Calculated properties

## monoclinic Cs2LaBiS4 (P2/m)
HSE results
calculated direct band gap: 2.93 eV
calculated band-gap energy (incl. SOC): 2.09 eV
calculated smallest direct gap including spin–orbit coupling (SOC): 2.38 eV

## Na2PdH4 (I4/mmm)
HSE results
calculated direct band gap: 3.47 eV
calculated band-gap energy (incl. SOC): 3.44 eV

## rhombohedral FeTi3V2(PO4)6 (R3)
HSE results
calculated direct band gap: 1.10 eV

## RaGe6N8 (Imm2)
r²SCAN results
calculated direct band gap: 3.76 eV
calculated band-gap energy (incl. SOC): 3.37 eV

## trigonal SrMnSnBr6 (P-31c)
HSE results
calculated direct band gap: 3.53 eV
calculated band-gap energy (incl. SOC): 3.32 eV

## rhombohedral Cs2K2HgSb2 (R-3m)
r²SCAN+rVV10 results
calculated direct band gap: 1.17 eV
calculated band-gap energy (incl. SOC): 1.00 eV

## monoclinic Na2Si3O7 (P21/c)
HSE results
calculated direct band gap: 6.17 eV
calculated band-gap energy (incl. SOC): 6.14 eV

## monoclinic AgCuGa2Te2Se2 (C2)
HSE results
calculated direct band gap: 1.19 eV
calculated band-gap energy (incl. SOC): 1.03 eV
calculated smallest direct gap including spin–orbit coupling (SOC): 1.03 eV

## triclinic C10H18O4 (P-1)
r²SCAN+rVV10 results
calculated direct band gap: 3.75 eV

## Mn2GeS4 (Fd-3m)
HSE results
calculated direct band gap: 0.48 eV

## CsAuH4 (C2/c)
HSE results
calculated direct band gap: 5.05 eV
calculated band-gap energy (incl. SOC): 4.71 eV
calculated smallest direct gap including spin–orbit coupling (SOC): 4.94 eV

## tetragonal BaAgPS4 (I-4)
r²SCAN+rVV10 results
calculated direct band gap: 2.58 eV

## monoclinic VC10O6N3H8 (C2)
r²SCAN+rVV10 results
calculated direct band gap: 3.23 eV

## NaSr3TaO6 (R-3c)
GW (G0W0 from r²SCAN) results
calculated direct band gap: 6.19 eV
Z_VBM: 0.76
quasiparticle renormalization factor Z at the CBM: 0.83
calculated band-gap energy (incl. SOC): 6.18 eV
calculated smallest direct gap including spin–orbit coupling (SOC): 6.18 eV

## trigonal RbTiIO6 (P312)
r²SCAN results
calculated direct band gap: 2.67 eV
calculated band-gap energy (incl. SOC): 2.57 eV

## K2Au2NpSe4 (C2/m)
HSE results
calculated direct band gap: 1.19 eV

## brownmillerite Ca2Al2O5
GW (G0W0 from r²SCAN) results
calculated direct band gap: 6.40 eV
Z_VBM: 0.80
quasiparticle renormalization factor Z at the CBM: 0.85

## TlHgSbTe3 (Cmc21)
r²SCAN+rVV10 results
calculated direct band gap: 0.64 eV
calculated band-gap energy (incl. SOC): 0.23 eV

## orthorhombic CsCuZrS3 (Cmcm)
HSE results
calculated direct band gap: 1.52 eV
calculated band-gap energy (incl. SOC): 1.52 eV
measured: band gap 1.42 eV (diffuse reflectance)

## monoclinic MgBr2·6H2O (C2/m)
HSE results
calculated direct band gap: 5.64 eV
calculated band-gap energy (incl. SOC): 5.56 eV

## monoclinic Fr4CoO4 (C2/m)
HSE results
calculated direct band gap: 2.52 eV
calculated band-gap energy (incl. SOC): 2.46 eV

## orthorhombic K2SrCdBiSb (Pmc21)
HSE results
calculated direct band gap: 0.51 eV
calculated band-gap energy (incl. SOC): 0.16 eV
calculated smallest direct gap including spin–orbit coupling (SOC): 0.16 eV

## orthorhombic RhO(OH) (Pmn21)
HSE results
calculated direct band gap: 3.24 eV
calculated band-gap energy (incl. SOC): 2.78 eV

## groatite (NaCaMn2(HPO4)2(PO4))
r²SCAN+U results
calculated direct band gap: 4.31 eV